DFT results

crystal	space group	system	method	theoretical smallest direct gap [eV]	lab value
Li2CuClBr2	P3m1, No. 156	-	HSE06	4.050	-
HgPNI2	Amm2	at 4 GPa	rev-vdW-DF2	0.720	-
SbInSe2Te	-	sheet	PBE	1.177	-
BiPO4	Cmcm, No. 63	-	HSE06@PBE	5.531	-
LiBiO3	R-3, No. 148	fixed LiNbO3 cell	revPBE	1.180	unstrained LiBiO3 (Pccn): band gap 1.63 eV
Li3BN2	I4_1/amd, No. 141	-	HSE06@PBE	4.501	-
Li5NCl2	R-3m, No. 166	+0.75% [1-100] uniaxial strain	HSE06	3.181	-
CsBr	Fm-3m, No. 225	fixed RbBr cell	GW (G₀W₀@PBE)	6.924	unstrained CsBr (Pm-3m): band gap 7.3 eV
Ga2AlNP2	Imm2	-	PW91	0.377	-
LaScO3	R-3c	at 2 GPa	PBE	4.081	LaScO3 (Pnma) at ambient pressure: band gap 6.0 eV (onset of optical conductivity)
LiF	Fm-3m	at 5 GPa	GW (G₀W₀@PBE)	14.34	LiF (Fm-3m) at ambient pressure: band gap 13.6 eV (direct)
BaPbZr2O6	P4/mmm, No. 123	-	WC	3.424	-
MgAl4GeN6	Cm, No. 8	-	PBE0@PBE	5.292	-
MgZnO2	P-4m2	at 15 GPa	PBE+D3(BJ)-ATM	2.233	MgZnO2 (alloy, P63mc): band gap 4.5 eV (film)
LiInS2	Pna21	+0.75% shear strain between [100] and [010]	r2SCAN	2.647	unstrained LiInS2 (Pna21): band gap 3.6 eV
Al4Sb3P	P-43m, No. 215	+3% [111] uniaxial strain	PBEsol	0.755	-
CuPS2	Pnma, No. 62	-	LDA (VWN)	0.315	-
Y2O3	P2_1/m, No. 11	biaxially strained by +1.5% in the (010) plane	PBE0@PBE	5.318	unstrained Y2O3 (Ia-3): band gap 5.6 eV (approximate value)
Ca2NH	P-3m1	-	PBE	1.840	-
HfPtS4	P2/m	-0.8% biaxial strain in the (001) plane	PBE0+D3(BJ)	2.488	-
HfZrSi2O8	I-4, No. 82	+1% [001] uniaxial strain	HSE06	6.383	-
CuBeN	P21/c	-	HSEsol	2.188	-
NiPS3	C2/m, No. 12	-	r²SCAN+rVV10	1.589	optical gap 1.8 eV (roughly, the onset of absorption above weak d–d peaks, between 10 and 400 K, by spectroscopic ellipsometry, on a single crystal)
cristobalite-type GeO2	P4_12_12, No. 92	-	HSEsol	4.885	GeO2 (rutile, P42/mnm): band gap 4.68 eV
MgZnGeO4	Imma, No. 74	uniaxial strain ∥ [100]: +2%, transverse dimensions constant	PBEsol	1.819	-
AlTaO4	Cmc2_1, No. 36	biaxially strained by +1.5% in the (001) plane	HSEsol	4.452	-
ZnS	P6_3mc, No. 186	under biaxial strain of +1.6% in the (11-20) plane, other dimensions fixed	GLLB-SC	3.496	unstrained ZnS (zincblende, F-43m): band gap 3.8 eV (direct)
HfO2	P42/nmc	-1% uniaxial strain along [001]	GW (G₀W₀@PBE)	6.298	unstrained HfO2 (phase not stated): smallest direct gap 5.9 eV
InAl3O6	R3, No. 146	-	HSE06	5.303	-
rhombohedral BaTiO3	R3m	-	HSE06	4.537	BaTiO3 (tetragonal, P4mm): smallest direct gap 3.13 eV (single crystal, 298 K, from k^2 extrapolation, optical absorption edge)
Si6GeC5	P31m, No. 157	-	HSE06@PBE	2.341	-
demicheleite-(I) (BiSI)	Pnma	-	HSE06	2.469	smallest direct gap 1.63 eV (room-temperature photoluminescence peak)